Calculated properties

Within BLYP, trigonal Sn$_{2}$GeSeTe$_{2}$ (P$\bar{3}$m1, trigonal) (-1.6% biaxial strain in the (0001) plane) is found to have a V/N of 31.4 Å3/atom.

rhombohedral Al$_{2}$CS (R3m, rhombohedral) (+1% uniaxial strain along [1-100]) was studied in PET-OMAD-S (machine-learned potential), where its V/N equals 15.4 Å3/atom.

Within SevenNet-l3i5 (machine-learned potential), cubic elemental silicon (Si) (I$\bar{4}$3m, cubic) is found to have a V/N of 22.6 Å3/atom. Measurements on Si (Fd-3m) find a volume of 20.02 Å³/atom (diffraction).

trigonal Ga$_{2}$NP (P3m1, trigonal) (+3% biaxial strain in the (0001) plane) was studied in PET-OMAD-S (machine-learned potential), where its V/N equals 16.1 Å3/atom.

orthorhombic PdNiSi$_{2}$ (Pmn2$_{1}$, orthorhombic) was studied in PET-MAD-S 1.6 (machine-learned potential), where its V/N equals 13.4 Å3/atom.

orthorhombic SbB$_{3}$N$_{4}$ (Pmm2, orthorhombic) was studied in LDA, where its V/N equals 13.0 Å3/atom.

rock-salt strontium monoxide was studied in PBE+D3, where its V/N equals 17.2 Å3/atom. Measurements on SrO (Fm-3m) find a volume of 17.19 Å³/atom (298 K, diffraction).

orthorhombic ordered Ge$_{0.5}$Sn$_{0.5}$O$_{2}$ (Cmmm, orthorhombic) was studied in SevenNet-0 (machine-learned potential), where its V/N equals 11.1 Å3/atom.

rhombohedral InB$_{4}$N$_{5}$ (R3m, rhombohedral) was studied in PBEsol, where its V/N equals 7.5 Å3/atom.

Within PW91, isoferroplatinum (Pt$_{3}$Fe) is found to have a V/N of 15.0 Å3/atom. In experiments on Pt3Fe (Pm-3m), the volume is 14.42 Å³/atom (diffraction).

ZnTe (F-43m) was studied in PET-OMat-S+D3(BJ) (machine-learned potential), where its V/N equals 28.2 Å3/atom. In experiments on it, the volume is 28.08 Å³/atom (diffraction).

tetragonal scandium orthoniobate (ScNbO$_{4}$) (P$\bar{4}$m2, tetragonal) was studied in PET-OMat-S (machine-learned potential), where its V/N equals 11.0 Å3/atom.